First-principles data

r2SCAN meta-GGA predicts that GeNdO6Ta in P312, #149 (remark: 4f levels left out) has a calculated energy gap of 4.0 eV.

r2SCAN meta-GGA gives AsAuMgRb2 in Cmcm, #63 a calculated energy gap of 0.3 eV.

r2SCAN meta-GGA gives N3Sc2Sn2Ta2 in P-3m1, #164 a density ρ of 8.76 g/cc, an energy above the lowest-energy combination of other phases of 139 meV/atom, a cohesive energy of 6.18 eV/atom and a density of states at the Fermi level of 0.25 per eV per atom.

r2SCAN meta-GGA gives Ac4Be3O9 in R32, #155 a calculated energy gap of 4.7 eV.

r²SCAN+rVV10 predicts that InLiSe2 in R-3m, #166 (treated as non-magnetic) has a ΔEf of -1.0 eV/atom.

r²SCAN+U gives the (100) surface of Cs2CrO4 in C2/m (no spin) an IP of 4.9 eV.

r2SCAN meta-GGA predicts that a neutral Y vacancy (V_{Y}) in Ag2As3CaGeSi6Y7 in Cm, #8 has a change in total cell magnetization due to one vacancy of 0.00 Bohr magnetons.

QSGW with the vertex gives chalcopyrite As2CdSi in I-42d, #122 a bandgap Eg (QSGW + vertex) of 1.55 eV and a lowest direct QP bandgap (QSGW incl. vertex correction) of 1.55 eV. When it is measured, the band gap is 1.6 eV (chalcopyrite, 298 K) and the band gap is 1.55 eV.